DFT results

| Formula | Symmetry | Functional | Volume [Å³ per atom] | lab value |
|---|---|---|---|---|
| TiAu2 | I4/mmm | r2SCAN meta-GGA | 17 | volume 16.74 Å³/atom (diffraction) |